Crystal	Symmetry	Case	Theory	Result	observed
chalcopyrite BeGeP2	-	-	r2SCAN	shear elastic modulus 71 GPa; Young modulus 169 GPa	-
Tc-Al compound TcAl	P4/nmm, No. 129	-	r2SCAN	crystallographic density Dx 7.42 g/cc; E_compound − E_competing phases 33 meV/atom; cohesive energy of the solid 5.39 eV per atom; DOS(EF) 0.16 per eV per atom	-
tetradymite-type Bi2Te2Se	-	temperature: 600, bands: hse06, carriers: electrons, doping: 19	AMSET without the carriers' screening of phonons (r²SCAN's bands fitted to HSE06's, with spin-orbit coupling)	ratio of POP to total scattering rate for electrons in the pristine crystal at T = 600 K 86 %; inverse electron lifetime due to polar phonons in the impurity-free crystal at 600 K 86.5 per ps; Seebeck coefficient calculated with AMSET at 600 K and an electron concentration of 10¹⁹ cm⁻³ -266 μV/K	-
Mn-Fe-Al compound Mn2FeAl3	P4/mmm, No. 123	-	r2SCAN	net spin moment 0.5 μB per atom	-
Hg2GeSiP4	I-4, No. 82	-	r2SCAN	average volume per atom 22 Å³ per atom	-
6H-BaRuO3	P63/mmc	-	r2SCAN	largest site-resolved magnetic moment 1.15 μ_B; saturation magnetisation μ_0M_s 0.35 T; unsigned degree of spin polarisation at EF 100 %; energy of the lowest non-ferromagnetic order relative to the ferromagnetic state 15 meV per magnetic atom	BaRuO3 (3C cubic perovskite, Pm-3m): saturation moment per atom 0.16 μB
Ta-W compound Ta5W11	Pm, No. 6	(110) facet	r2SCAN	surface energy γ 3.3 J/m²	-
mercury beryllium telluride (HgBeTe2)	I-42d, No. 122	-	r2SCAN	E_form -0.3 eV per atom	-